Calculated properties

Cs2CoS2F [P-3m1] was studied in r2SCAN meta-GGA, where its conduction-band effective mass equals 1.03 m_e.

Within r2SCAN meta-GGA, SrSbNO2 [Ima2] is found to have an a of 8.245 angstrom, a lattice parameter b of 5.648 angstrom, a unit-cell parameter c of 5.642 angstrom, a mass density of 6.457 g/cc and an average nearest-neighbour interatomic distance of 2.142 angstrom.

ordered TiS0.5Se0.5Te [P3m1] was studied in DFT-LDA, where its average volume per atom equals 22.4 A^3/atom.

Zr4FeCo [I422] was studied in TM, where its density of states within about 0.4 eV of the Fermi energy equals 1.071 states/eV per atom.

La2Ni2Zn [Immm] was studied in PET-OMat-S (machine-learned potential), where its formation energy equals -0.36 eV per atom.

TlCu3O2 [P-3m1] was studied in LAK (remark: doubtful: it includes the strain energy of another functional's geometry), where its formation energy equals -0.67 eV per atom.

Within DFT (PBEsol), CaLaAuGa [F-43m] is found to have an average volume per atom of 24.6 A^3/atom.

CsCdTlF4 [I4mm] (on the lattice of CsMgTlF4) was studied in PET-MAD-S 1.6 (machine-learned potential) (remark: without LO-TO splitting), where its top zone-centre optical mode equals 637 1/cm.

Within r²SCAN+SOC, BaLa2Ga3 [P4/mmm] is found to have an average volume per atom of 29.0 A^3/atom.

ordered In0.8Ga0.2Sb [R3m] was studied in r2SCAN meta-GGA, where its formation energy equals -0.23 eV per atom.

BaCuInSi2 [I-4m2] (on the lattice of BaCuAlSi2) was studied in HSE06 hybrid DFT, where its density of states within about 0.2 eV of the Fermi energy equals 0.139 states/eV per atom.

V5RuGe2 [P-4m2] was studied in BEEF-vdW, where its calculated Eg equals 0.00 eV.

Within r²SCAN+D3(BJ)-ATM, silicon disulfide (SiS2) [P3_221] (at 3 GPa) is found to have a wavenumber of the lowest-lying optical phonon at the Brillouin zone centre (negative if imaginary) of 78.96 1/cm, a one-third of the trace of the high-frequency dielectric tensor of 5.817, a zero-frequency electronic refractive index (directional average) of 2.412 and a refractive index difference ne − no of 0.132.

Within DFT-LDA, YZr5Al4 [P4/mmm] is found to have an average volume per atom of 19.5 A^3/atom.

Within HISS+SOC, LaYC4 [Cmmm] is found to have a density of states within about 0.4 eV of the Fermi energy of 0.249 states/eV per atom and a mixing energy relative to YC2 and LaC2 in the I4/mmm structure of 51.28 meV/atom.

Within PET-OMAD-S (machine-learned potential), YSbS3 [P21/m] is found to have an average volume per atom of 22.3 A^3/atom.

Within MACE-MPA-0 (machine-learned potential), yttrium indium oxide (YInO3) [P6_3/mmc] (on the lattice of LaInO3) is found to have a wavenumber of the lowest-lying optical phonon at the Brillouin zone centre (negative if imaginary) of -106.0 1/cm.

Within PET-MAD-S 1.6 (machine-learned potential), V3Mo3Al2C4 [P3m1] is found to have an average volume per atom of 11.7 A^3/atom.

Within r²SCAN+rVV10, Ti3WSSe7 [Pm] is found to have a density of states within about 0.4 eV of the Fermi energy of 0.420 states/eV per atom.

V4As2CN [P-3m1] (on the lattice of V4Au2CN) was studied in HSE06 hybrid DFT, where its calculated Eg equals 0.00 eV.

NaAlTe2 [P-4m2] was studied in HSE06 hybrid DFT, where its calculated Eg^dir equals 2.025 eV.

Co2Al2Si [P-3m1] (+2% uniaxial strain along [0001], other dimensions held) was studied in r2SCAN meta-GGA (remark: without LO-TO splitting), where its top zone-centre optical mode equals 383 1/cm.

Experimentally, CuGaO2 (R-3m) has a volume of 11.32 Å³/atom (diffraction). 2H-copper gallium oxide [P6_3/mmc] was studied in DFT (PBEsol), where its average volume per atom equals 10.9 A^3/atom.

BaAl2C2 [P-3m1] was studied in r²SCAN+SOC, where its formation energy equals -0.13 eV per atom.

Within HSE06 hybrid DFT, Ba2LaNbO6 [C2/m] (+1% uniaxial strain along [010]) is found to have a calculated Eg of 4.57 eV.

ordered Sr0.5Ca0.5S [R-3m] (+3% biaxial strain in the (10-10) plane) was studied in DFT (PBEsol), where its average volume per atom equals 25.4 A^3/atom.

Within PET-OMat-S (machine-learned potential), KMg2Cd2P3 [R-3m] is found to have a C44 of 19.86 GPa, a Poisson's ratio from the Hill-averaged bulk and shear moduli of 0.239, a longitudinal sound velocity vl (polycrystalline) of 4.619 km/s, a shear sound speed (polycrystalline) of 2.705 km/s and a Debye temperature (elastic) of 308.4 K.

Within HSE06 hybrid DFT, La3O2S [P-3m1] is found to have a formation energy of -2.64 eV per atom.

ordered MgAl0.75Ga0.25AsO [P1] was studied in r2SCAN meta-GGA, where its calculated Eg equals 1.72 eV.

Within HSE06+D3, CSe2 [Cmce] (at 6 GPa) is found to have a unit-cell parameter c of 8.633 angstrom, a mass density of 4.452 g/cc, an average nearest-neighbour interatomic distance of 1.684 angstrom, a minimum first-shell distance around C of 1.684 angstrom, a longest C bond length in the first coordination shell of 1.684 angstrom and a relative volume change of -36.12 %.

In the lab, unstrained ZnS (2H, P63mc) shows a band gap of 3.91 eV (2 K, gap at Gamma). wurtzite ZnS [P63mc] (+3% shear strain between [0001] and [11-20]) was studied in DD-PBE0, where its calculated Eg equals 3.44 eV.

When CdCO3 (R-3c) at ambient pressure is measured, the highest zone-centre phonon is 1393 cm⁻¹ (powder, Raman at ambient conditions). calcite-type cadmium carbonate (at 4.5 GPa) was studied in PET-OMAD-S (machine-learned potential) (remark: without LO-TO splitting), where its top zone-centre optical mode equals 1404 1/cm.